Computed values

## Cr6TiP4 in P-6m2
DFT (r2SCAN) results
NN Cr–P separation: 2.29 Å
NN Ti–P separation: 2.65 Å

## RuMgF6 in P-31c
DFT (r2SCAN) results
mean atoms-in-molecules (AIM) charge on Mg: 1.81 e
mean atoms-in-molecules (AIM) charge on Ru: 2.26 e
mean atoms-in-molecules (AIM) charge on F: -0.68 e

## CoPtAl2 in P4/mmm
DFT (r2SCAN) results
Co 3d partial density of states at the Fermi level per eV per Co atom: 0.27
Pt 5d partial density of states at the Fermi level per eV per Pt atom: 0.29
Al 3p partial density of states at the Fermi level per eV per Al atom: 0.16

## RhLa5 in C2/m
DFT (r2SCAN) results
elastic modulus c46: -2.4 GPa

## Cs2La2PaSe6 in C2/m
r2SCAN+rVV10 results
protactinium 5f occupation number per atom: 1.8
DOS-weighted average of E − E_VBM over occupied Pa 5f states: -1.01 eV
selenium 4p occupation number per atom: 4.7
DOS-weighted average of E − E_VBM over occupied Se 4p states: -2.87 eV

## AuAg4F in P4/mmm
DFT (r2SCAN) results
remark: metallic, and in good metals electrons carry most of the heat
Pugh's ratio B/G: 8.03
longitudinal acoustic velocity: 3.39 km s⁻¹
S-wave velocity VS: 1.11 km s⁻¹
Debye-averaged speed of sound: 1.26 km s⁻¹
Debye temperature θD: 149 K
minimum phonon thermal conductivity: 0.49 W/m·K

## CaPtSi2 in Cmcm
DFT (r2SCAN) results
platinum 5d occupation number per atom: 9.0
band center ε_5d − EF of occupied Pt states: -4.63 eV
silicon 3p occupation number per atom: 3.1
band center ε_3p − EF of occupied Si states: -3.75 eV

## InHf2C MAX phase in P63/mmc
DFT (r2SCAN) results
density of states at the Fermi level: 0.23 per eV per atom

## Na2CaNpCl8 in P2/m
hybrid DFT (HSE06) results
calculated bandgap energy: 3.07 eV

## Ra4CaCu2O6(CO3) in Amm2
r2SCAN+U results
remark: Its Cu is formally divalent, but has no moment here. Opposed spins weren't tried, and may lie lower and have a far wider gap, so this state and its values may be false
average Bader volume of Ra: 27.6 Å3
average Bader volume of Ca: 10.8 Å3
average Bader volume of Cu: 15.5 Å3
average Bader volume of C: 3.5 Å3
average Bader volume of O: 14.5 Å3

## Mo6WNb3 in P21/m
DFT (r2SCAN) results
niobium 4d occupation number per atom: 4.2
band center ε_4d − EF of occupied Nb states: -2.33 eV
tungsten 5d occupation number per atom: 4.8
band center ε_5d − EF of occupied W states: -2.79 eV
molybdenum 4d occupation number per atom: 5.2
band center ε_4d − EF of occupied Mo states: -2.44 eV

## RhSb2 in P21/c
DFT (r2SCAN) results
elastic modulus c11: 205 GPa
elastic modulus c12: 61.9 GPa
elastic modulus c13: 69.3 GPa
elastic modulus c22: 256 GPa
elastic modulus c23: 57.1 GPa
elastic modulus c33: 202 GPa

## Ga4PtIrY2 in Amm2
DFT (r2SCAN) results
NN Ir–Ga separation: 2.59 Å
distance between nearest gallium atoms: 2.60 Å
NN Pt–Ga separation: 2.61 Å
NN Y–Ir separation: 2.92 Å
NN Y–Pt separation: 2.92 Å

## Al9Cu2Ca in I41/amd
DFT (r2SCAN) results
remark: metallic, and in good metals electrons carry most of the heat
Pugh's ratio B/G: 2.77
longitudinal acoustic velocity: 6.08 km s⁻¹
S-wave velocity VS: 3.00 km s⁻¹
Debye-averaged speed of sound: 3.37 km s⁻¹
Debye temperature θD: 392 K
minimum phonon thermal conductivity: 1.0 W/m·K

## BiY2Sb in I41/amd
r2SCAN+rVV10 results
density of states at the Fermi level: 0.11 per eV per atom

## Au4GeBi5 in C2/m
r2SCAN+rVV10 results
absorption cross section per particle volume (C_abs/V) for a small sphere immersed in water, 400 to 700 nm: 12 μm²/μm³
absorption cross section per particle volume (C_abs/V) for a small sphere immersed in water, 700 to 1350 nm: 2.6 μm²/μm³

## WNiO4 in P21/c
r2SCAN+U results
AFM ordering temperature (TN): 29 K
mean-field ordering temperature: 38 K
Weiss temperature: 3.9 K
energy width of the spin-wave spectrum: 15 meV
maximum magnon velocity: 3.4 km s⁻¹
lowest magnon velocity: 2.8 km s⁻¹
experiment: WNiO4 (P2/c): Curie-Weiss temperature = -91 K (along c, by magnetic susceptibility, on a single crystal); WNiO4 (wolframite, P2/c): Néel temperature = 67 K

## Al3Au2MgCa2 in Cm
DFT (r2SCAN) results
absorptive part of the interband relative permittivity at 0.5 eV: 60
absorptive part of the interband relative permittivity at 0.75 eV: 42
absorptive part of the interband relative permittivity at 1 eV: 26
absorptive part of the interband relative permittivity at 1.25 eV: 19
absorptive part of the interband relative permittivity at 1.5 eV: 16
absorptive part of the interband relative permittivity at 2 eV: 17

## Hf2Si in P-62m
DFT (r2SCAN) results
λ_dip (reflectance): 410 nm
R at the reflectance dip: 37 %

## Ba2FeO3F in P4/nmm
r2SCAN+U results
slope of Eg versus pressure: -2.1 meV/GPa
calculated hydrostatic deformation potential of the gap (dE_g/dlnV): 0.19 eV
calculated slope of the minimum direct gap vs. ln(V/V0): 0.06 eV
log-log slope of magnetic moment versus volume: 0.09
bulk modulus of elasticity: 92.7 GPa

## UCs5O6 in C2/m
DFT (r2SCAN) results
spontaneous magnetization: 0.040 T
P(EF): -99 %

## V5P2N in Pbam
DFT (r2SCAN) results
reflectance at 450 nm: 57 %
reflectance at 550 nm: 59 %
reflectance at 633 nm: 60 %
reflectance at 650 nm: 60 %

## In4Rh5Mn in P4/mmm
DFT (r2SCAN) results
shear modulus: 73.1 GPa
Young's modulus of elasticity: 192 GPa
lateral contraction ratio ν: 0.31
theoretical density: 10.7 g cm⁻³
bulk modulus of elasticity: 173 GPa
universal elastic anisotropy index: 0.48

## PtNaF6 in R-3
DFT (r2SCAN) results
mean atoms-in-molecules (AIM) charge on Na: 0.92 e
mean atoms-in-molecules (AIM) charge on Pt: 2.33 e
mean atoms-in-molecules (AIM) charge on F: -0.54 e